{"compound": "Li₂TiN₂", "space_group": "P-3m1", "system": "(11-20) facet, film thickness 6.1 Å", "method": "GAM", "EA [eV]": 2.11}
{"compound": "Pb₂SSe", "space_group": "I4₁/amd", "system": "(001) facet, film thickness 9.0 Å", "method": "DFT-PBEsol", "EA [eV]": 3.78}
{"compound": "SrBiO₂Cl", "space_group": "P2₁/m", "system": "(010) facet, film thickness 6.3 Å", "method": "r2SCAN+D4", "EA [eV]": 1.68}
{"compound": "rock salt SnSe", "system": "(001) facet, film thickness 14.9 Å", "method": "DFT-PBEsol", "EA [eV]": 4.00, "expt.": "SnSe (orthorhombic (GeS-type, Pnma)): electron affinity = 4.03 eV ((100) face, photoemission plus optical absorption)"}
{"compound": "Ca₂MgS₃", "space_group": "P-3m1", "system": "(10-10) facet, film thickness 10.1 Å", "method": "hybrid DFT (HSE06)", "EA [eV]": 2.98}
{"compound": "Cd2Zn2S3Te", "space_group": "R3m", "system": "(11-20) surface, 6.1 Å film", "method": "DFT (r2SCAN)", "EA [eV]": 3.69}
{"compound": "Mo₂Se₃Te", "system": "S_Se (site 2 of 3) in a sheet, sublattice concentration 1/18", "method": "DFT (LDA)", "remark": "doubtful", "EA [eV]": 4.20}
{"compound": "Pb₂AuI₇", "space_group": "P-1", "system": "(100) facet, film thickness 4.3 Å", "method": "DFT-PBEsol", "EA [eV]": 5.13}
{"compound": "SrHN", "space_group": "I4mm", "system": "(100) facet, film thickness 9.4 Å", "method": "optB88-vdW", "EA [eV]": 1.78}
{"compound": "FrZnAs", "space_group": "P-6m2", "system": "(11-20) facet, film thickness 10.6 Å", "method": "DFT-PBEsol", "EA [eV]": 2.57}
{"compound": "Al2GeO5", "space_group": "Cmcm", "system": "(001) surface, 14.2 Å film", "method": "hybrid DFT (HSE06)", "EA [eV]": 3.88}
{"compound": "CuBiS₂", "space_group": "Fdd2", "system": "(100) facet, film thickness 3.8 Å", "method": "HISS", "EA [eV]": 2.71}
{"compound": "Ba₂PdPH", "space_group": "P2₁/m", "system": "(010) facet, film thickness 4.4 Å", "method": "DFT-PBEsol", "EA [eV]": 1.39}
{"compound": "Na4LiI5", "space_group": "Immm", "system": "(100) surface, 6.7 Å film", "method": "hybrid DFT (HSE06)", "EA [eV]": 2.17}
{"compound": "In₃GaP₄", "space_group": "I-42m", "system": "(100) facet, film thickness 8.7 Å", "method": "MS-PBEl", "EA [eV]": 4.03}
{"compound": "B₃N₂P", "space_group": "I-4m2", "system": "(100) facet, film thickness 6.9 Å", "method": "rev-vdW-DF2", "EA [eV]": 4.70}